tetragonal FeTe (P4/nmm): theory against experiment

Lattice constant a: calculated: GGA-PBEsol 3.584 Å; AM05 3.691 Å; optB86b-vdW 3.702 Å; revTPSS 3.557 Å; vdW-DF3-opt2 3.613 Å; vdW-DF-cx 3.594 Å; revPBE+D3 3.589 Å; PBE+U 4.423 Å; rev-vdW-DF2 3.617 Å; LDA 3.66 Å; PBE+D3(BJ) 3.603 Å; MS2 3.561 Å; optB88-vdW 3.751 Å; PBE+D3 3.603 Å | measured: 3.82 Å (295 K, powder X-ray diffraction)
Cohesive energy: calculated: r²SCAN 3.6 eV/atom; r2SCAN+rVV10 3.82 eV/atom | measured: 650 kJ/mol, or 3.37 eV per atom (heats of formation)
Lattice constant c: calculated: rVV10 6.534 Å; PBE+D3 6.296 Å; optB88-vdW 6.524 Å; PBE+D3(BJ) 6.261 Å; LDA 6.062 Å; AM05 6.408 Å; PBE+U 6.718 Å; optB86b-vdW 6.419 Å; rev-vdW-DF2 6.463 Å; revPBE+D3 6.153 Å; r2SCAN+rVV10 6.881 Å; vdW-DF-cx 6.363 Å; revTPSS 6.718 Å; GGA-PBEsol 6.374 Å | measured: 6.292 Å (powder XRD); 6.29 Å (295 K, powder X-ray diffraction); 6.276 Å (powder X-ray diffraction)